* InGaAl2O6 (R3), -2% biaxial strain in the (10-10) plane: PBE+D3(BJ) theoretical VBM–CBM gap 3.02 eV
* MoNbN₂ (P3̄m1), uniaxially strained by -2% along [0001]: PBEsol DOS within ~0.2 eV of EF 0.394 states/eV per atom
* Cd3ZnTe4 (Cm): PBEsol conduction-band effective mass 0.06 m0
* Ge5Si3 (P3m1), +1.6% uniaxial strain along [1-100]: PBEsol (remark: doubtful: the gap is so narrow that the bands may be crossed or inverted) theoretical VBM–CBM gap 0.10 eV
* Cd2SSe (P-4m2), -2.4% biaxial strain in the (001) plane: PET-OMAD-S (machine-learned potential) energy relative to the unstrained structure 4.297 meV per atom, mean in-plane stress σ∥ (positive = tensile) -1.120 GPa
* ZnMg₂O₃ (Immm), (010) in-plane biaxial strain of +2%, no out-of-plane cell relaxation: PBE lowest q = 0 optical phonon frequency ν_opt (minus sign if imaginary) 117.7 1/cm, mean high-frequency relative permittivity 3.912
* ordered Ti₀.₅Hf₀.₅ (R3̄m): r²SCAN theoretical VBM–CBM gap 0.00 eV
* SnMo₂ZrS₈ (P2): GFN1-xTB (tight binding) (remark: doubtful: it relaxed to a cell whose proportions differ from the given one's by over 8%) DOS within ~0.4 eV of EF 0.567 states/eV per atom
* Ti₂ZrPb₃O₉ (P4mm), (001) in-plane biaxial strain of +2.25%: PBE orientationally averaged effective hole mass (harmonic average) 0.578 m0
* TiWS₃Te (P3m1): LDA DOS within ~0.2 eV of EF 0.343 states/eV per atom, highest spin magnetic moment among all atomic sites 0.001 Bohr magnetons
* CuScO2 (P-6m2): PBE V/N 12.6 A^3/atom [measured: CuScO2 (P63/mmc): volume 12.74 Å³/atom (290 K, diffraction)]
* ordered W₀.₈₇₅Mo₀.₁₂₅ (C2/m), (001) in-plane biaxial strain of +2.4%: SCAN DOS within ~0.2 eV of EF 0.461 states/eV per atom